Formula	Space group	Case	lab value	Theory	Remark	Result
Co4Lu3YC4	I-42m	-	-	MACE-MPA-0 (machine-learned potential)	-	Voigt–Reuss–Hill shear modulus 54.00 GPa; modulus of elasticity (Hill average) 145.2 GPa; frequency of the highest optical mode at Γ in the computed cell 938.5 cm-1; excess enthalpy over a mechanical mixture of P42/mmc YCoC and P42/mmc LuCoC 1.826 meV per atom; νH 0.345; polycrystalline P-wave velocity 5.145 km/s
open-framework Si (Si24)	Cmcm	+0.5% biaxial strain in the (010) plane	-	r2SCAN	-	strain-induced change in total energy 0.622 meV per atom; avg. in-plane stress (+ = tension) 0.906 GPa
Zn2SrBaSiGe	P3m1	-	-	PET-MAD-S 1.6 (machine-learned potential)	-	volume per atom 25.5 Å^3/atom
Cd4S3Te	Amm2	-	-	HISS	-	calculated energy gap 1.50 eV
SnRb4P2	R-3m	-	-	HSEsol	-	calculated energy gap 0.00 eV
Ba2InO3F	P4/nmm	+2% biaxial strain in the (001) plane, other dimensions held	unstrained Ba2InO3F (P4/nmm): band gap 4.28 eV (powder, diffuse reflectance)	DD-PBE0	-	calculated energy gap 4.48 eV
AlRh2Mg	Fm-3m	-	-	HSE06	-	DOS within ~0.2 eV of EF 0.215 states/eV per atom; Fermi velocity averaged over the Fermi surface 11.10 10⁵ m/s
theta-CuAl2	-	-	resistivity 8 μΩ cm (body-centered tetragonal), resistivity 6 μΩ cm	PBEsol	-	basal-plane ρe-ph at 300 K 5.170 uOhm cm; phonon contribution to the c-axis resistivity at 300 K 4.945 uOhm cm; electron-phonon coupling constant λ 0.377; mean free path of electrons at 300 K 16.04 nm
YLiBr4	C2/m	-	-	HSE06+D3	-	calculated energy gap 4.32 eV
RbBiCl3F	Cm	-	-	PBEsol	-	bulk modulus 16 GPa
GaIrCu2	P4/mmm	-	-	MS-B86bl	-	DOS within ~0.2 eV of EF 0.310 states/eV per atom; Fermi velocity averaged over the Fermi surface 5.982 10⁵ m/s
MoTiW2Te8	P-6m2	-	-	r2SCAN+SOC	-	DOS within ~0.4 eV of EF 0.221 states/eV per atom
Ga4CdAs4Se	R3m	-	-	r2SCAN	-	E_f -0.49 eV/atom
Pd4Ag3	I4/mmm	on the lattice of Au4Ag3	-	PET-OMat-S (machine-learned potential)	without LO-TO splitting	ω_max(Γ) 152 cm-1
GaNb2SnSb2	P-4m2	-	-	mBEEF	-	DOS within ~0.2 eV of EF 0.393 states/eV per atom
AlV5	Cmmm	-	-	PBEsol	-	DOS within ~0.2 eV of EF 0.982 states/eV per atom